Calculated properties

Q: What does r²SCAN give for Ir3Ni2 (space group I4/mmm)?
A: The density is 17.93 g/cm³, the mean distance to the nearest neighbour is 2.583 Å, the lattice constant a is 2.686 Å, the lattice constant c is 17.82 Å and the mean distance from the Ni site to its 12 nearest neighbours is 2.619 Å.

Q: What does HSE06+D3 give for C6H8As2 (space group P21/c)?
A: The density is 2.139 g/cm³, the mean distance to the nearest neighbour is 1.226 Å, the lattice constant a is 4.952 Å, the lattice constant b is 5.736 Å, the lattice constant c is 13.33 Å and the β of the conventional cell is 109.4 °.

Task: estimate the r²SCAN result for CuNiSn (space group P-62m).
Answer: density 9.051 g/cm³, mean distance to the nearest neighbour 2.568 Å, lattice constant a 7.185 Å, lattice constant c 2.966 Å and mean distance from the Cu site to its 13 nearest neighbours 2.806 Å

Q: What does r²SCAN give for LuPd3Au (space group P1) (P1 order with 39% unlike pairs)?
A: The density is 13.48 g/cm³, the mean distance to the nearest neighbour is 2.810 Å, the lattice constant a is 4.985 Å, the lattice constant b is 5.007 Å and the lattice constant c is 7.638 Å.

Q: What does r²SCAN give for CoNi2Si4 (space group R-3m)?
A: The density is 5.397 g/cm³, the mean distance to the nearest neighbour is 2.297 Å, the lattice constant a is 3.575 Å, the lattice constant c is 24.07 Å and the mean distance from the Si site to its first shell of neighbours is 2.378 Å.

Task: estimate the r²SCAN result for Mo2ZnO4 (space group Fd-3m) (-0.75% [110] uniaxial strain).
Answer: density 6.869 g/cm³, mean distance to the nearest neighbour 1.947 Å, shortest distance from O to its first shell of neighbours 1.880 Å, longest distance from O to its first shell of neighbours 2.115 Å and mean transverse strain 0.326 %

Q: What does HSE06+D3 give for C36H30Te6 (space group P-1)?
A: The density is 2.253 g/cm³, the mean distance to the nearest neighbour is 1.239 Å, the lattice constant a is 5.594 Å, the lattice constant b is 8.573 Å, the lattice constant c is 19.57 Å and the mean distance from the Te site to its 2 nearest neighbours is 2.123 Å.

Task: estimate the r²SCAN+D3(BJ) result for Ag2Ga2S3Se (space group R3m).
Answer: density 4.695 g/cm³, mean distance to the nearest neighbour 2.375 Å, lattice constant a 3.850 Å, lattice constant c 43.84 Å and mean distance from the Ag site to its 4 nearest neighbours 2.451 Å

Task: estimate the r²SCAN result for rock-salt SrS (space group Fm-3m).
Answer: density 3.595 g/cm³, mean distance to the nearest neighbour 3.023 Å, lattice constant a 6.047 Å and mean distance from the Sr site to its 6 nearest neighbours 3.023 Å
When it is measured, the density is 3.7 g/cm³ (NaCl type) and a = 6.02 Å (cubic).

Q: What does r²SCAN give for Ag8In (space group I4/mmm)?
A: The density is 10.16 g/cm³.

Q: What does GGA-PBEsol give for Ti2CoMg (space group F-43m)?
A: The density is 5.016 g/cm³, the mean distance to the nearest neighbour is 2.680 Å, the lattice constant a is 6.188 Å and the mean distance from the Ti site to its 8 nearest neighbours is 2.680 Å.

Task: estimate the GGA-PBEsol result for Cu2MnHfS4 (space group Fmm2).
Answer: density 5.250 g/cm³, mean distance to the nearest neighbour 2.301 Å, lattice constant a 7.620 Å, lattice constant b 7.633 Å, lattice constant c 10.63 Å and mean distance from the Hf site to its 4 nearest neighbours 2.401 Å

Q: What does r²SCAN+D3(BJ) give for C11H17NSe3 (space group P1)?
A: The density is 2.014 g/cm³, the mean distance to the nearest neighbour is 1.208 Å, the lattice constant a is 5.981 Å, the lattice constant b is 6.747 Å, the lattice constant c is 9.530 Å and the mean distance from the Se site to its 2 nearest neighbours is 1.942 Å.

Task: estimate the GGA-PBEsol result for NpSi3 (space group P4/mmm).
Answer: density 8.573 g/cm³, mean distance to the nearest neighbour 2.797 Å, lattice constant a 3.979 Å, lattice constant c 3.931 Å and mean distance from the Si site to its 12 nearest neighbours 2.802 Å

Q: What does r²SCAN give for Au2SiSe3 (space group Cmc21)?
A: The density is 6.799 g/cm³, the mean distance to the nearest neighbour is 2.341 Å, the lattice constant a is 12.73 Å, the lattice constant b is 8.246 Å, the lattice constant c is 6.130 Å and the mean distance from the Au site to its 4 nearest neighbours is 2.759 Å.

Task: estimate the r²SCAN result for Pb4ZnS4Te (space group I4/m).
Answer: density 7.251 g/cm³, mean distance to the nearest neighbour 2.688 Å, lattice constant a 9.430 Å, lattice constant c 5.923 Å and mean distance from the Zn site to its 6 nearest neighbours 2.718 Å

Q: What does rev-vdW-DF2 give for NbV2Se4Te2 (space group P3m1)?
A: The density is 6.204 g/cm³, the mean distance to the nearest neighbour is 2.609 Å, the lattice constant a is 3.401 Å, the lattice constant c is 20.46 Å and the mean distance from the V site to its 6 nearest neighbours is 2.516 Å.

Task: estimate the r²SCAN result for Ag2PdO2 (space group Immm).
Answer: density 8.827 g/cm³, mean distance to the nearest neighbour 2.242 Å, lattice constant a 2.959 Å, lattice constant b 5.628 Å, lattice constant c 8.001 Å and mean distance from the Ag site to its 17 nearest neighbours 2.960 Å
Measurements on it find a = 3.008 Å (X-ray powder diffraction, on the paper's own axes).

Q: What does GGA-PBEsol give for Ti5Ru7 (space group P-3m1)?
A: The density is 8.756 g/cm³, the mean distance to the nearest neighbour is 2.587 Å, the lattice constant a is 5.119 Å, the lattice constant c is 7.911 Å and the mean distance from the Ru site to its first shell of neighbours is 2.717 Å.

Q: What does HSE06+D3 give for LaScH2ClI3 (space group P3m1)?
A: The density is 4.886 g/cm³, the mean distance to the nearest neighbour is 2.657 Å, the lattice constant a is 3.955 Å, the lattice constant c is 30.21 Å and the mean distance from the La site to its 3 nearest neighbours is 2.284 Å.

Q: What does GGA-PBEsol give for Mo5Ir (space group Amm2)?
A: The density is 12.21 g/cm³, the mean distance to the nearest neighbour is 2.642 Å, the lattice constant a is 4.568 Å, the lattice constant b is 2.642 Å, the lattice constant c is 15.15 Å and the mean distance from the Mo site to its 12 nearest neighbours is 2.794 Å.

Task: estimate the r²SCAN result for Ni2Pd4Cu3In3 (space group P3m1).
Answer: density 10.15 g/cm³, mean distance to the nearest neighbour 2.584 Å, lattice constant a 4.364 Å, lattice constant c 10.69 Å and mean distance from the In site to its first shell of neighbours 2.745 Å

Q: What does r²SCAN give for Sc3CuAu (space group P2/m)?
A: The density is 6.320 g/cm³, the mean distance to the nearest neighbour is 2.791 Å, the lattice constant a is 5.677 Å, the lattice constant b is 4.582 Å, the lattice constant c is 7.988 Å and the β of the conventional cell is 90.42 °.

Task: estimate the r²SCAN result for TiIr2 (space group Cmcm).
Answer: density 16.39 g/cm³, mean distance to the nearest neighbour 2.674 Å, lattice constant a 2.822 Å, lattice constant b 14.12 Å, lattice constant c 4.398 Å and mean distance from the Ti site to its 12 nearest neighbours 2.746 Å